Formula; Symmetry; System; Method; Remark; Cell volume per atom [Å³/atom]; expt.
δ-AuSn; P63/mmc; -0.5% uniaxial strain along [11-20]; r²SCAN; doubtful: the k-mesh, or the interpolation on it, may be too coarse; 23.0; unstrained AuSn (P63/mmc): volume = 22.35 Å³/atom (diffraction)
GeO3Si; R-3; -; r²SCAN; doubtful; 12.6; -
MoNbV4; I-4m2; -; HISS; -; 14.2; -
AsB4PSb2; Pmm2; external pressure of 12 GPa; GGA-PBEsol; -; 14.0; -
Hf2SSeTe2; P3m1; -; rVV10; -; 27.8; -
NbSiSe; P4/nmm; -; optPBE-vdW; -; 19.2; -
PdSn2; Fm-3m; -; LDA; -; 21.7; PdSn2 (I41/acd): volume = 21.37 Å³/atom (diffraction)
NiRuSc2; P4/mmm; external pressure of 10 GPa; HSE; -; 15.0; -
NbW; Fd-3m; -; GGA-PBEsol; -; 16.4; -
In4NiPd2; R-3m; -; HSE; -; 20.3; -
Rh5W3; Amm2; -; rVV10; -; 15.0; -
BaMg2P4Sr3; Cm; -; r²SCAN; -; 27.9; -
GeLi2S2Se2Sr; C2; -; GGA-PBEsol; -; 21.9; -
tetragonal Pt2Si; -; -; HSE; -; 15.3; volume = 15.49 Å³/atom (diffraction)
GaIn2N3; I-4m2; -; r²SCAN; -; 14.1; -
BaSb2SnZn; Cmc2_1; external pressure of 2 GPa; PET-OMAD-S (machine-learned potential); -; 28.3; -